orthorhombic ordered Rb0.75Li0.25Ge (#62) was studied in PBE+D3(BJ), where its atomic volume equals 32 Å³ per atom. Within rSCAN, L10 NiFe (P4/mmm) is found to have an atomic volume of 11 Å³ per atom. In the lab, it shows a volume of 11.49 Å³/atom (diffraction). orthorhombic P (#64) (at p = 2 GPa) was studied in r²SCAN+D3(BJ) (remark: doubtful: it relaxed to a cell whose proportions differ from the given one's by over 8%), where its atomic volume equals 18 Å³ per atom. Experimentally, P (Cmce) at ambient pressure has a volume of 19.03 Å³/atom (293 K, diffraction). orthorhombic PbSrAsI (#25) was studied in PBE+D3(BJ), where its atomic volume equals 45 Å³ per atom. Within Tersoff (force field), rhombohedral ordered Si0.5Ge0.5 (#160) is found to have an atomic volume of 21 Å³ per atom. NaLiPd6 (C2/m) was studied in PBEsol, where its atomic volume equals 15 Å³ per atom. VAsCl (Amm2) (-1.5% biaxial strain in the (100) plane) was studied in PBE+D3(BJ), where its atomic volume equals 17 Å³ per atom. fluorite-type Sn2Pt was studied in r2SCAN, where its atomic volume equals 23 Å³ per atom. When it is measured, the volume is 22.25 Å³/atom (diffraction). cubic CdAgMg2 (#225) was studied in revPBE+D3(BJ), where its atomic volume equals 18 Å³ per atom. tetragonal TaLaTe (#129) was studied in MACE-MPA-0 (machine-learned potential), where its atomic volume equals 30 Å³ per atom. monoclinic Al2B4N5P (#8) (at p = 1 GPa) was studied in rVV10, where its atomic volume equals 12 Å³ per atom. monoclinic AlMo4Mg (#12) ((001)-plane biaxial strain: -2.4%) was studied in r2SCAN, where its atomic volume equals 16 Å³ per atom. KLaCr2O6 (P4/mmm) (at 2 GPa) was studied in r2SCAN, where its atomic volume equals 11 Å³ per atom. Within LAK, W2GeSi3 (Amm2) is found to have an atomic volume of 14 Å³ per atom. Within PBE, Pb6CdZnSe8 (P2/m) is found to have an atomic volume of 28 Å³ per atom. Within MACE-MPA-0 (machine-learned potential), tetragonal Mn2NdSi2 (#139) (uniaxial [110] strain of +2.25%) is found to have an atomic volume of 17 Å³ per atom. Experimentally, unstrained Mn2NdSi2 (I4/mmm) has a volume of 16.98 Å³/atom (diffraction). Within PET-OMAD-S (machine-learned potential), rhombohedral Al2Sc2YN5 (#160) (ordered, space group R3m, 10% unlike pairs) is found to have an atomic volume of 11 Å³ per atom. Within PBEsol, zinc blende CdS (#216) is found to have an atomic volume of 25 Å³ per atom. Experimentally, it has a volume of 24.81 Å³/atom (diffraction). Within PBE, Ge2ZrTiO6 (R3m) is found to have an atomic volume of 14 Å³ per atom. pyrite-type MgO2 was studied in PBEsol, where its atomic volume equals 9 Å³ per atom. monoclinic K6Si2O7 (#14) (uniaxial [010] strain of +1.6%) was studied in PET-OMAD-S (machine-learned potential), where its atomic volume equals 17 Å³ per atom. As measured, unstrained K6Si2O7 (P21/c) has a volume of 17.05 Å³/atom (diffraction). GaAlSb2 (P3m1) was studied in MACE-MPA-0+D3(BJ) (machine-learned potential), where its atomic volume equals 29 Å³ per atom. Within PET-OMat-S (machine-learned potential), B4SbN3 (P-43m) is found to have an atomic volume of 9 Å³ per atom. cubic PbGe (#216) was studied in PBE, where its atomic volume equals 33 Å³ per atom. Within SevenNet-l3i5 (machine-learned potential), GeSiO4 (P63mc) is found to have an atomic volume of 19 Å³ per atom. orthorhombic Nb2O5 (#55) (uniaxial [010] strain of -0.5%) was studied in PBEsol, where its atomic volume equals 17 Å³ per atom. When unstrained Nb2O5 (C2/c) is measured, the volume is 11.91 Å³/atom (diffraction). Within PBE+D3(BJ), orthorhombic AlB7N8 (#44) (at p = 4 GPa) is found to have an atomic volume of 9 Å³ per atom. Within PBE, monoclinic ordered Sn0.25Si0.25Ge0.5 (#6) ((100)-plane biaxial strain: -1.5%) is found to have an atomic volume of 25 Å³ per atom. defect chalcopyrite Ga2CdTe4 was studied in LDA, where its atomic volume equals 30 Å³ per atom. When it is measured, the volume is 31.32 Å³/atom (diffraction). cubic CoLi6Cl8 (#225) was studied in MACE-MPA-0 (machine-learned potential), where its atomic volume equals 18 Å³ per atom. When it is measured, the volume is 17.99 Å³/atom (diffraction). Within PBE+U, hexagonal Ni4OF6 (#186) is found to have an atomic volume of 11 Å³ per atom. Within LDA, CsAgF2 (R-3m) is found to have an atomic volume of 18 Å³ per atom.